Calculated properties

Formula	Space group	System	measured	Method	Result
tetragonal Pb4Ga4GeS12	P-42_1c	+3.6% biaxial strain parallel to (001), zero out-of-plane strain	unstrained Pb4Ga4GeS12 (P-421c): band gap 2.35 eV (optical spectrum)	HSE	calculated direct band gap 3.482 eV; strain energy per atom 11.50 meV per atom; avg. in-plane stress (+ = tension) 1.868 GPa
rhombohedral NaZnF3	R3c	-	-	B3PW91	calculated direct band gap 6.372 eV
orthorhombic CS2	Pnma	-	-	DD-PBE0+SOC	calculated direct band gap 5.158 eV
SrSnTi2O6	R3	-	-	HSE	calculated direct band gap 3.437 eV; hole effective mass (harmonic mean over directions) 0.863 mₑ
trigonal LaLiCdAs2	P3m1	(0001)-plane biaxial strain: +0.75%	-	DSH	calculated direct band gap 1.583 eV
orthorhombic KNaNb2O6	Amm2	-	-	SCAN0	calculated direct band gap 5.027 eV
triclinic C6H10N22O4	P-1	at a pressure of 3 GPa	-	HSE12s	calculated direct band gap 3.740 eV
monoclinic Al2Ti2O7	C2/m	-	-	GW (G0W0@PBEsol)	calculated direct band gap 5.507 eV
SrSc2S3O	Cmc21	+1.5% biaxial strain in the (001) plane	-	HSE	calculated direct band gap 2.383 eV; strain energy per atom 3.460 meV per atom; avg. in-plane stress (+ = tension) 1.565 GPa
orpiment (As2S3)	-	(010)-plane biaxial strain: -1%	unstrained As2S3 (phase not stated): smallest direct gap 2.8 eV (single crystal, absorption)	HSE06+D3(BJ)	calculated direct band gap 2.967 eV
tetragonal Cu2ZnCl4	I-42m	-	-	HSE	calculated direct band gap 3.136 eV
trigonal HgMg3S3Te	P3m1	-	-	HSE	calculated direct band gap 0.876 eV